Fe5Ni [#166], biaxially strained by -0.8% in the (11-20) plane
functional: MEAM (force field)
cell volume per atom: 13.5 Å³ per atom

Mg2Br3I [#156], uniaxial [11-20] strain of +1.5%
functional: PBE+D3(BJ)
energy difference ΔE with respect to the unstrained lattice: 0.930 meV per atom
tension-positive uniaxial stress: 0.739 GPa

Ga8Se7S [Cm], +0.75% shear strain between [100] and [010]
functional: HSE06@PBE
calculated minimum direct band gap: 1.574 eV

cubic aluminum phosphide
functional: PET-OMat-S (machine-learned potential)
cell volume per atom: 20.9 Å³ per atom

SnGeSi2O8 [P1], +1.6% uniaxial strain along [001], other dimensions held
functional: HSE06@PBE
calculated bandgap: 4.73 eV

PdRuSi2 [#26]
functional: DFT-PBEsol
remark: doubtful: it includes the strain energy of another functional's geometry
formation enthalpy: -0.66 eV/atom

Li8IrO6 [#148], at 2.5 GPa
functional: LAK
net spin moment: 0.07 μ_B/atom

Ti2VCN2 [P-3m1], +1.6% uniaxial strain along [0001]
functional: PW91
remark: doubtful
calculated bandgap: 0.00 eV

YVAs2 [#123]
functional: DFT-PBEsol
D(E) averaged from about 0.4 eV below to about 0.4 eV above E_F: 0.765 states/eV per atom
maximum site-projected spin moment: 1.916 μ_B

cubic diamond (carbon)
functional: DFT (LDA)
bulk elastic modulus: 460 GPa
lab value: bulk modulus = 443 GPa (diamond, polycrystal, CVD diamond)

Ti3Co2Al2 [C2/m], +1.5% biaxial strain in the (001) plane
functional: MACE-MPA-0 (machine-learned potential)
cell volume per atom: 14.5 Å³ per atom

V6BC3 [#38]
functional: BLYP
remark: doubtful: it includes the strain energy of another functional's geometry
formation enthalpy: -0.44 eV/atom

B20 manganese monosilicide [#198]
functional: DFT-PBEsol
lattice parameter a: 4.471 Å
ρ_calc: 6.170 g/cm³
average nearest-neighbour interatomic distance: 2.260 Å
lab value: a = 4.558 Å (cubic B20, X-ray diffraction), density = 5.9 g/cm³ (given as specific gravity)

Zn3Al2SnO8 [Cm]
functional: MACE-MPA-0 (machine-learned potential)
lowest ω_opt(Γ) (< 0 if imaginary): 90.79 cm^-1

A15 V3As, +1.5% (110) biaxial strain, out-of-plane dimension fixed
functional: DFT-r2SCAN
remark: without LO-TO splitting
highest-frequency Γ mode without LO–TO splitting: 304 cm^-1

Bi2SbAsSe3Te3, sheet, biaxial strain ε_∥ = +2%
functional: DFT-HSE06
remark: doubtful
VBM depth below vacuum: 5.90 eV

PtTe2 [P-3m1], -0.5% biaxial strain in the (10-10) plane
functional: PBE+SOC
D(E) averaged from about 0.2 eV below to about 0.2 eV above E_F: 0.431 states/eV per atom
Fermi-surface average of v_F: 5.063 10⁵ m/s

IGZO [#160], uniaxial [1-100] strain of -1.5%
functional: DFT-PBE
lattice parameter a: 3.328 Å
cell parameter along the c axis: 26.26 Å
ρ_calc: 6.143 g/cm³
average nearest-neighbour interatomic distance: 2.006 Å
minimum distance from Zn to its nearest neighbors: 2.000 Å
longest Zn bond length in the first coordination shell: 2.020 Å
lab value: InGaZnO4 (amorphous): density = 5.9 g/cm³ (film, X-ray reflectivity)

ThSn3 [Pm-3m], on the lattice of ThRh3
functional: SevenNet-0 (machine-learned potential)
arithmetic mean of the Voigt and Reuss shear moduli: 81.37 GPa
E_Hill: 216.5 GPa
elastic modulus C11: 241.3 GPa
elastic modulus C12: 198.0 GPa
elastic modulus C44: 180.3 GPa
isotropic Poisson ratio (VRH): 0.330

RhCuAl4 [P4/mmm]
functional: DFT-PBE
ρ_calc: 4.514 g/cm³
average nearest-neighbour interatomic distance: 2.546 Å
lattice parameter a: 4.292 Å
cell parameter along the c axis: 5.481 Å
average nearest-neighbor distance at the 10-coordinate Rh site: 2.584 Å

Cr2Zn9Si3 [#164]
functional: DFT-PBE
formation enthalpy: 0.04 eV/atom

AuGa [#62]
functional: DFT (LDA)
D(E) averaged from about 0.2 eV below to about 0.2 eV above E_F: 0.239 states/eV per atom

TaNBr [Cmmm]
functional: DFT-PBE
calculated bandgap: 0.00 eV

Li2TaNbO6 [Pmm2]
functional: DFT-r2SCAN
remark: doubtful
hole effective mass m_h* harmonically averaged over directions: 1.558 m0

Zn2Cd2SeTe3 [#5]
functional: PET-OMAD-S+D3(BJ) (machine-learned potential)
cell volume per atom: 28.3 Å³ per atom

HfTiSiGe [#51]
functional: MACE-MPA-0 (machine-learned potential)
remark: doubtful
formation enthalpy: -0.44 eV/atom

Pb2SnTiO6 [Pmm2]
functional: DFT-PBEsol
calculated bandgap: 2.15 eV

CaCu5-type YCo5
functional: MACE-MPA-0 (machine-learned potential)
cell volume per atom: 13.8 Å³ per atom
lab value: volume = 14.06 Å³/atom (diffraction)

TiSiC2 [#160], biaxially strained by +1.5% in the (0001) plane
functional: DFT-PBEsol
(0001) out-of-plane strain: -0.823 %

tantalum pentoxide [#25], biaxially strained by +2% in the (001) plane
functional: DFT-PBE
hole effective mass m_h* harmonically averaged over directions: 1.922 m0
energy difference ΔE with respect to the unstrained lattice: 11.29 meV per atom
⟨σ_∥⟩ (tension positive): 7.622 GPa

epsilon-iron monosilicide
functional: vdW-DF
formation enthalpy: -0.26 eV/atom
lab value: formation enthalpy = -19 kcal/mol (298 K)

PbTiO2Se [#123]
functional: vdW-DF-cx
remark: doubtful
elastic modulus C44: 26.48 GPa
isotropic Poisson ratio (VRH): 0.285
polycrystalline longitudinal sound velocity: 5.105 km/s
shear sound speed (polycrystalline): 2.799 km/s
elastic Debye temperature θ_D: 365.8 K